antifluorite magnesium plumbide by DFT-r2SCAN (remark: without spin-orbit coupling) → theoretical band-gap energy 0.26 eV
Pb₂OF₂ (P4₂/nmc) by DFT-HSE06 → volume 19.9 Å^3/atom [measured: volume 19.02 Å³/atom (diffraction)]
Ag₂HgSnTe₄ (I-42m) by DFT-HSE06 → theoretical direct band gap 0.29 eV, theoretical E_gap with SO coupling 0.00 eV, density ρ 6.37 g/cm³, signed distance to the hull of all other phases (positive above) -9 meV per atom
Mg₂BiN (Cmcm) by DFT-r2SCAN → magnetic moment per atom 0.00 μ_B/atom